| crystal | symmetry | functional | remark | energy of formation [eV/atom] | expt. |
|---|---|---|---|---|---|
| MoCu | P4/mmm, #123 | GGA-PBEsol | - | 0.2 | - |
| ZrTiC | R3m, #160 | SCAN | doubtful: it includes the strain energy of another functional's geometry | -0.7 | - |
| ordered AlP0.5As0.5 | R-3m, #166 | GGA-PBEsol | - | -0.3 | - |
| ordered Cs0.75K0.25I | Pm-3m, #221 | PET-OMAD-S (machine-learned potential) | - | -1.6 | - |
| CrPb2 | P6222, #180 | LDA | doubtful: it includes the strain energy of another functional's geometry | 0.7 | - |
| Nb2MoCN2 | P-6m2, #187 | r²SCAN | - | -0.8 | - |
| TaNbSi | P3m1, #156 | GGA-PBEsol | - | -0.1 | - |
| Sc2InN3 | I4/mmm, #139 | GGA-PBEsol | - | -1.3 | - |
| HgCdS2 | R3m | GGA-PBEsol | - | -0.4 | - |
| HfMoSi4 | P4/mmm, #123 | GGA-PBE | - | -0.4 | - |
| TaNbRu2 | P4/mmm | rev-vdW-DF2 | - | -0.3 | - |
| AlNbCP | P3m1 | AM05 | - | -0.1 | - |
| V3NbN4 | P4/mmm, #123 | PET-OMat-S (machine-learned potential) | - | -1.0 | - |
| TaWCo6 | P-6m2, #187 | WC | - | -0.2 | - |
| Pb3STe2 | P-3m1, #164 | revTPSS | - | -0.4 | - |
| In2GaAlSb4 | P-42m | r2SCAN+rVV10 | - | -0.2 | - |
| A15 Nb3Sn | Pm-3n | GGA-PBEsol | - | -0.2 | NbSn0.3333 (alloy, Pm-3n): formation enthalpy -21.59 kJ/mol (298 K, Knudsen effusion mass spectrometry at high temperature) |
| WMoC | I41md, #109 | r²SCAN | - | -0.1 | - |
| rock-salt scandium nitride | - | PBEsol+SOC | doubtful: it includes the strain energy of another functional's geometry | -2.1 | formation enthalpy -75 kcal/mol (298 K) |
| Ta3TiC4 | P4/mmm | GGA-PBE | - | -0.8 | - |
| TiNbC | R3m, #160 | PET-MAD-S 1.6 (machine-learned potential) | - | -0.7 | - |
| ordered Mg0.75Zn0.25O | Pm-3m, #221 | GGA-PBEsol | - | -2.4 | - |
| RbLuSe2 | R-3m, #166 | LDA | doubtful: it includes the strain energy of another functional's geometry | -1.7 | - |
| Al3PAs2 | P3m1, #156 | GGA-PBE | - | -0.5 | - |